Calculations on Hf13Ba2O22 (Cmce) with N12-SX yield a calculated electronic band gap of 0.00 eV.
Calculations on Pt8Ti (I4/mmm) (+1% uniaxial strain along [001]) with DFT (PBEsol) yield a calculated electronic band gap of 0.00 eV.
Calculations on Ni5Co (P2/m) with SOGGA11 yield a calculated electronic band gap of 0.00 eV.
Calculations on Cr2YSi2 (I4/mmm) (-1% biaxial strain in the (001) plane) with PBEsol+DMFT yield a calculated electronic band gap of 0.00 eV.
With r2SCAN meta-GGA, we obtain for Al2NiRh4Cr (P4/mmm) a calculated electronic band gap of 0.00 eV.
With HSE06 hybrid DFT, we obtain for Ga2STe2 (Imm2) (+0.75% biaxial strain in the (100) plane) a calculated electronic band gap of 2.40 eV.
Calculations on MoBa3N3 (Cmcm) with HSE06 hybrid DFT yield a calculated electronic band gap of 0.00 eV.
With TASK, we obtain for Al2Ru (I4/mmm) (remark: doubtful: so small a gap may close between the k-points) a calculated electronic band gap of 0.05 eV. In experiments on Al2Ru (Fddd), the band gap is 0.3 eV (polycrystal, 95% dense, Arrhenius fit of resistivity above 500 K).
With HSE03, we obtain for TaPtS4 (P2/m) a calculated electronic band gap of 0.00 eV.
With r2SCAN+rVV10, we obtain for GaCr (Fd-3m) (on the lattice of CrAl) a calculated electronic band gap of 0.00 eV.
Calculations on Sn3TiSSe7 (Pm) with rev-vdW-DF2 yield a calculated electronic band gap of 0.00 eV.
Calculations on Ba4Ga6O12S (I-43m) (on the lattice of Sr4Ga6O12S) with DD-r2SCANH yield a calculated electronic band gap of 4.96 eV.
Calculations on MgCdZnHgTe4 (Pmm2) with DD-RSH-CAM yield a calculated electronic band gap of 1.63 eV.
With GAM, we obtain for Hf2CaKO6 (Cmmm) a calculated electronic band gap of 0.00 eV.
Calculations on Al5Rh (P-3m1) with r2SCAN+SOC yield a calculated electronic band gap of 0.00 eV.
Calculations on Al2NP (R3m) (at 8 GPa) with LC-ωPBE (remark: doubtful) yield a calculated electronic band gap of 5.06 eV.
With DFT-LDA, we obtain for C18H10S4 (P-1) (at 4 GPa) a calculated electronic band gap of 0.60 eV.
Calculations on C6H5NO3 (P21/m) (at 1 GPa) with r2SCAN0 yield a calculated electronic band gap of 4.68 eV.
Calculations on GeSb4S7 (P-3m1) with rev-vdW-DF2 yield a calculated electronic band gap of 0.31 eV.
With HSE06+D3, we obtain for C12H4P2Se2 (P-1) (at 4 GPa) a calculated electronic band gap of 0.92 eV.
With r2SCAN meta-GGA, we obtain for MoTe2F (R-3m) a calculated electronic band gap of 0.00 eV.
Calculations on Bi2CdMgNaCs (Pmm2) with DFT (PBEsol) yield a calculated electronic band gap of 0.00 eV.
Calculations on Co6NiTa2V2 (P3m1) (-1.5% biaxial strain in the (0001) plane) with HSE06 hybrid DFT yield a calculated electronic band gap of 0.00 eV.
With BEEF-vdW, we obtain for Hg4MgS2Se3 (R3m) (-2.25% biaxial strain in the (0001) plane) a calculated electronic band gap of 0.00 eV.